Computed values

Mg5ZnO6 (P4/mmm) by PBE+D3 => volume 10 Å³ per atom
BaSrHfTiO6 (F-43m) by PET-OMAD-S (machine-learned potential) => volume 13 Å³ per atom
CuPt-ordered Ga₂AsSb (R3m, #160) by PBE => volume 27 Å³ per atom
2H-LiNbS₂, at a pressure of 8 GPa by PBE => volume 15 Å³ per atom [measured: LiNbS2 (P63/mmc) at ambient pressure: volume 15.49 Å³/atom (diffraction)]
ZrNbF₆ (Fm3̄m, #225), (001) plane strained biaxially by -3% by PBEsol => volume 17 Å³ per atom
TaWMo2P4 (Pmm2) by r2SCAN => volume 15 Å³ per atom
Ni2P (Pnma) by PBEsol => volume 11 Å³ per atom [measured: Ni2P (P-62m): volume 11.17 Å³/atom (diffraction)]
Mg₃TeO₆ (R3̄, #148) by CHGNet 0.3.0 (machine-learned potential) => volume 11 Å³ per atom
LaBa₂NbO₆ (P4/mmm, #123) by SevenNet-l3i5 (machine-learned potential) => volume 17 Å³ per atom [measured: LaBa2NbO6 (C2/m): volume 15.61 Å³/atom (300 K, diffraction)]
EuGa2S2Se2 (Pm), +1.5% biaxial strain in the (001) plane by PET-OMat-S (machine-learned potential) => volume 26 Å³ per atom
NaInI₂O₆ (Pc, #7) by PBEsol (remark: doubtful: the cell's symmetry or starting geometry may have kept it from a lower structure) => volume 21 Å³ per atom
RbVCl3 (P63/mmc) by PBE => volume 28 Å³ per atom [measured: volume 25.77 Å³/atom (diffraction)]
SnC (P6₃mc, #186), at a pressure of 16 GPa by PET-OMat-S (machine-learned potential) => volume 15 Å³ per atom
ScGaSe₂Te (R3m, #160) by PBE+D3(BJ) => volume 24 Å³ per atom
PdPtSi₂ (P2₁/m, #11) by PBEsol => volume 15 Å³ per atom
Ba₂ZrTiO₆ (P4/mmm, #123), +1.2% axial strain in the [100] direction by rigid-ion Morse (force field) => volume 14 Å³ per atom
NbW₃ (P2/m, #10) by PET-OMAD-S (machine-learned potential) => volume 16 Å³ per atom
SnSi₅ (P3m1, #156) by TPSS => volume 22 Å³ per atom
ThTc₂Si₂ (I4/mmm, #139), (001) plane strained biaxially by +0.8% by SevenNet-l3i5 (machine-learned potential) => volume 18 Å³ per atom
Zr₂HfO₆ (I4/mmm, #139), at a pressure of 6 GPa by r2SCAN => volume 11 Å³ per atom
inverse spinel Mg₂SnO₄ (Imma, #74) by rigid-ion Morse (force field) => volume 12 Å³ per atom
2H-WSe₂ (P6₃/mmc, #194), -3.6% axial strain in the [0001] direction by optB88-vdW => volume 21 Å³ per atom [measured: unstrained WSe2 (P63/mmc): volume 20.26 Å³/atom (diffraction)]
YCd₄SbO₄ (P4/mmm, #123), at a pressure of 2.5 GPa by PET-OMAD-S (machine-learned potential) => volume 17 Å³ per atom
AuAgSe (Pmmm, #47), at a pressure of 15 GPa by PBEsol+D3(BJ) => volume 19 Å³ per atom
Pb₃SnTi₂O₉ (P4/mmm, #123) by PBE => volume 13 Å³ per atom
MoCo (R3̄m, #166), (0001) plane strained biaxially by -1.5% by PET-OMat-S (machine-learned potential) => volume 13 Å³ per atom
Ni₄AgCuSn₂ (P4/mmm, #123) by PBE => volume 14 Å³ per atom
Mg₂ZnO₃ (P3̄m1, #164), +1.6% axial strain in the [11̄00] direction by rigid-ion Morse (force field) => volume 9 Å³ per atom
BaSrHf₂O₆ (P4/mmm, #123) by LAK => volume 14 Å³ per atom
VLiI₂F (P2/m, #10) by MACE-MPA-0 (machine-learned potential) => volume 27 Å³ per atom
Y3GaN4 (P3m1), at 4 GPa by LDA (remark: doubtful: it relaxed to a cell whose proportions differ from the given one's by over 8%) => volume 15 Å³ per atom
In₃AuSn (Cm, #8) by PET-MAD-S 1.6 (machine-learned potential) => volume 25 Å³ per atom